DFT results

Heusler Ag2InLi by CHGNet 0.3.0 (machine-learned potential) → volume per atom 18 Å^3/atom [measured: volume = 17.72 Å³/atom (diffraction)]
ZrMoS4 (space group P-6m2) by PET-OMAD-S (machine-learned potential) (remark: doubtful: it includes the strain energy of another functional's geometry) → heat of formation -1.1 eV per atom
MgNiSn2H6 (space group Amm2) by rev-vdW-DF2 → volume per atom 12 Å^3/atom
Ag2AuCu2In7 (space group P2) by PBEsol → heat of formation 0.0 eV per atom
Zn2SSe (space group P3m1), +3% biaxial strain in the (0001) plane, other dimensions held by Stillinger-Weber (force field) → energy difference ΔE with respect to the unstrained lattice 20.81 meV atom⁻¹, average in-plane stress (tensile positive) 4.965 GPa
Li2SnF6 (space group P-31m) by SevenNet-0 (machine-learned potential) → heat of formation -2.7 eV per atom
AlGa2InO6 (space group R3) by PBEsol → theoretical direct gap Eg,dir 2.752 eV
In2AuSb3 (space group P-3m1), on the lattice of In2GaSb3 by SCAN → density of states N(E) averaged over approximately EF ± 0.2 eV 0.519 states/eV per atom
cubic CsGeCl3 (space group Pm-3m) by PET-OMAD-S (machine-learned potential) → volume per atom 28 Å^3/atom
AgCuSe (space group Cmcm) by PBEsol+U (remark: without LO-TO splitting) → ω_max(Γ) 229 cm^-1
MoNbP3Ta (space group Amm2) by r2SCAN+rVV10 (remark: doubtful: it includes the strain energy of another functional's geometry) → heat of formation -0.9 eV per atom
CuSe (space group P6_3mc) by PBE+D3(BJ) → theoretical bandgap 0.0 eV